Q: What does HISS give for Te substituting for Sn in CaSnO3 (R-3) (1 in 6)?
A: The theoretical widest band gap in the vicinity of the Fermi level is 3.354 eV and the theoretical electronic gap between occupied and empty levels is 3.354 eV.
Experiment gives undoped CaSnO3 (R-3) a band gap of 4.4 eV (powder, optical absorption).

Q: What does RS-DDH give for BaGe7P12 (R-3)?
A: The theoretical widest band gap in the vicinity of the Fermi level is 1.537 eV and the theoretical electronic gap between occupied and empty levels is 1.537 eV.
In the lab, BaGe7P12 (R-3) shows a band gap of 1.6 eV (powder, diffuse reflectance).

Q: What does MN15 give for a neutral tin-on-hafnium antisite (next to 5 Se and 1 Te) in Hf2SnSe5Te (Cm) (simulation box of 27 atoms) (remark: doubtful)?
A: The theoretical widest band gap in the vicinity of the Fermi level is 1.878 eV and the theoretical electronic gap between occupied and empty levels is 1.878 eV.

Task: estimate the M06-SX result for a substitutional barium impurity at the strontium site in Sr2ScBiO6 (R-3) (1 in every 8 substituted).
Answer: theoretical widest band gap in the vicinity of the Fermi level 4.405 eV and theoretical electronic gap between occupied and empty levels 4.405 eV